Al₄N₃P (P3m1, trigonal), neutral Al vacancy (site 4 of 4), relative to the pure elements, supercell of 32 atoms; PBEsol; ΔEf: 3.70 eV
PdCdO₂(110) surface (Pmna, orthorhombic), film thickness 3.5 Å; PBE; electron affinity: 4.83 eV
NbHfO₄(001) surface (P2₁/c, monoclinic), film thickness 10.6 Å; LDA (remark: doubtful: it includes the strain energy of another functional's geometry); E_surf: 1.50 J/m^2
YNi2B2C (I4/mmm), (100) surface, 3.5 Å film; r2SCAN; work function Φ: 4.26 eV
RuSe₂ (Pa3̄, cubic); PET-OMat-S (machine-learned potential); average volume per atom: 18.0 Å³/atom [experiment: volume 17.42 Å³/atom (diffraction)]
SnSi₂(100) surface (I4̄m2, tetragonal), H-capped slab of thickness 6.1 Å; PBE0@PBE; electron affinity: 2.95 eV
Co2Cu3 (R-3m); EAM (force field); elastic tensor component C44: 48.31 GPa; Poisson's ratio νH in the Hill approximation: 0.312
GeSi₂C₂Sn (P3m1, trigonal); PBE (remark: doubtful: it includes the strain energy of another functional's geometry); ΔEf: 0.50 eV per atom
Bi3SbTe6 (P1), neutral Bi vacancy (site 3 of 3), 30-atom cell, from the pure elements; LDA (remark: doubtful: it includes the strain energy of another functional's geometry); ΔEf: 2.41 eV
Ti4CN (F222); SCAN; near-Fermi-level density of states (DOS, window half-width ≈ 0.4 eV): 0.524 states/eV per atom
BN (P-6m2), sheet, 2 layers; rev-vdW-DF2; cleaving energy: 0.39 J/m^2
NiCaH₃ (Pm3̄m, cubic), Mg incorporated on the Ca sublattice, 1 of 8 replaced; SevenNet-0 (machine-learned potential); ΔE_sub: 1.24 eV
Se (P3₁21, trigonal), neutral single vacancy, relative to the pure elements, supercell of 27 atoms; MACE-MPA-0+D3(BJ) (machine-learned potential) (remark: doubtful: it relaxed to a cell whose proportions differ from the given one's by over 8%); ΔEf: 0.77 eV
Ga₂PSb(110) surface (Pmn2₁, orthorhombic), film thickness 10.7 Å; HSE03; theoretical band gap: 1.35 eV
AlInSe₂, free-standing 2D crystal; PBE; theoretical band gap: 1.76 eV
Cs2O, (11-20) film, about 8 Å thick, with Rb for the outermost Cs; HSE06@PBE; electron affinity: 1.31 eV
Ga2TeSe (P3m1), sheet, 2 layers; PBE0@PBE; theoretical band gap: 2.20 eV [experiment: GaTe0.5Se0.5 (alloy, monoclinic, C2/m): band gap 1.8 eV (nanostructure, photoluminescence)]
Sn₄TeSSe₆ (Cm, monoclinic); PBE+D3(BJ); average volume per atom: 25.8 Å³/atom
In₂Sc₂YN₅(010) surface (Immm, orthorhombic), film thickness 4.7 Å; PBEsol; nearest-neighbor distance averaged over all atoms: 2.221 Å; z_max − z_min of the slab's atomic positions: 2.771 Å; shortest nearest-neighbor distance: 2.150 Å
Ti2Pd3 (Cmcm), (001) surface, 6.8 Å film; PBEsol; nearest-neighbor distance averaged over all atoms: 2.569 Å; z_max − z_min of the slab's atomic positions: 4.530 Å; shortest nearest-neighbor distance: 2.548 Å
Al₂NP(112̄0) surface (P3m1, trigonal), film thickness 10.5 Å; HSE06; electron affinity: 3.69 eV
BiAgLi₂ (F4̄3m, cubic); r2SCAN; near-Fermi-level density of states (DOS, window half-width ≈ 0.4 eV): 0.048 states/eV per atom
InPb, (010) film, about 10 Å thick ({110} on the underlying cubic axes), with Mg for the outermost In; LDA (remark: doubtful); near-Fermi-level density of states (DOS, window half-width ≈ 0.2 eV): 0.529 states/eV per atom
As₂O₃ (P2₁/c, monoclinic), free-standing 2D crystal, 1L; LDA; theoretical minimum direct energy gap: 3.815 eV [experiment: bulk As2O3 (monoclinic, P21/c): band gap 4.0 eV]